| Compound | Space group | Case | measured | Method | Remark | Atomic volume [Å³ per atom] |
|---|---|---|---|---|---|---|
| zinc-blende Si<sub>0.5</sub>Ge<sub>0.5</sub> | - | - | - | r²SCAN | - | 21.3 |
| orthorhombic B<sub>3</sub>Sb<sub>2</sub>P | Cmc2<sub>1</sub> | - | - | optB88-vdW | - | 16.1 |
| tetragonal HfV<sub>2</sub>WO<sub>10</sub> | P4 | - | - | PBEsol | - | 13.4 |
| rhombohedral Ba<sub>2</sub>Ca<sub>3</sub>Ge | R-3m | - | - | AM05 | - | 38.8 |
| monoclinic AgCd<sub>2</sub>GaSe<sub>3</sub>S | Cm | - | - | PBEsol | - | 25.3 |
| Cd5SnS5Te | P3m1 | - | - | TM | - | 22.1 |
| tetragonal Cs<sub>2</sub>NbOCl<sub>5</sub> | I4mm | - | - | TM | - | 28.6 |
| B19 nickel titanium | - | - | TiNi (P21/m): volume = 13.70 Å³/atom (diffraction) | MACE-MPA-0 (machine-learned potential) | - | 13.5 |
| SiP | Cm | - | SiP (Cmc21): volume = 20.64 Å³/atom (293 K, diffraction) | r2SCAN+rVV10 | - | 20.6 |
| tetragonal Au<sub>2</sub>HgGeTe<sub>4</sub> | I-42m | under uniaxial strain of -1% in the [100] direction | - | HSE06 | - | 31.5 |
| monoclinic InGe<sub>2</sub> | C2/m | - | - | HISS | doubtful | 21.0 |
| tetragonal SrMg<sub>2</sub>Sn<sub>2</sub> | I4/mmm | - | - | r2SCAN-L | - | 27.9 |